RbCrSe2 [R-3m], all spins aligned parallel by HSE06 -> magnetic moment per atom 0.75 μ_B/atom
Ca3Mn2CoRu3As6 [F222] by PBEsol -> magnetic moment per atom 0.22 μ_B/atom
FeAg2Cu3Sn6 [P3m1] by PBEsol -> magnetic moment per atom 0.15 μ_B/atom
Ni2In-type Mn2Sn [P63/mmc], antiferromagnetic order between adjacent (11-20) planes by r²SCAN-L -> magnetic moment per atom 0.00 μ_B/atom; vs observed: Mn2Sn (P63/mmc): saturation moment per atom = 0.9 μB
W2Ir3Co3 [P-6m2] by mBEEF -> magnetic moment per atom 0.44 μ_B/atom
RuFeP2 [P21/m], +1% biaxial strain in (001), no Poisson relaxation by r²SCAN-L -> magnetic moment per atom 0.10 μ_B/atom
Mn3Pb3Se5Te [P3m1] by MS0 -> magnetic moment per atom 1.25 μ_B/atom
Pt5Ni [P4/mmm], antiferromagnetic order between adjacent (001) planes by HSE06 (remark: doubtful) -> magnetic moment per atom 0.34 μ_B/atom
FeB [Pnma], ferromagnetic order by BLYP -> magnetic moment per atom 0.56 μ_B/atom; vs observed: FeB (beta-FeB type, Pnma): saturation moment per atom = 0.55 μB (4 K, magnetometry)
GdCoGe3 [I4mm] by HISS -> magnetic moment per atom 1.39 μ_B/atom
MnNbS4 [P2/m], fixed NbWS4 cell by r²SCAN+D3(BJ) -> magnetic moment per atom 0.47 μ_B/atom
Sb4MnSe8 [R-3m], fixed Ti4MnSe8 cell by vdW-DF-cx -> magnetic moment per atom 0.26 μ_B/atom
TiMnAs [P-62m], all spins aligned parallel by LDA+SOC -> magnetic moment per atom 0.11 μ_B/atom
Fe2IrZn [Cmmm], uud state by r2SCAN (remark: doubtful: it relaxed to a cell whose proportions differ from the given one's by over 8%) -> magnetic moment per atom 0.57 μ_B/atom
EuPtAs2 [Cmcm] by PBEsol -> magnetic moment per atom 1.70 μ_B/atom
Y2MnZrS6 [R3], uud state by GAM -> magnetic moment per atom 0.17 μ_B/atom